DFT results

When Si0.5Ge0.5 (diamond-type random alloy, Fd-3m) is measured, the highest zone-centre phonon is 490 cm⁻¹ (film, 300 K, Raman scattering). When SiGe (P-6m2) is calculated with r²SCAN (remark: without LO-TO splitting), the top optical phonon is 471 cm⁻¹.